First-principles data

## CuGeF6 in P-1, ε_biax = -1% in the (001) plane
MS-B86bl results
largest local magnetic moment (spin contribution): 0.807 Bohr magnetons

## NiWO4 in P2/c, +1.5% biaxial strain in the (010) plane, other dimensions held
HSE06 results
remark: not the ground state
largest local magnetic moment (spin contribution): 1.770 Bohr magnetons
strain energy: 5.823 meV atom⁻¹
mean in-plane stress σ_∥ (positive = tensile): 5.619 GPa
measured: unstrained NiWO4 (P2/c): ordered moment = 2.25 μB (single crystal, for Ni, single-crystal neutron diffraction)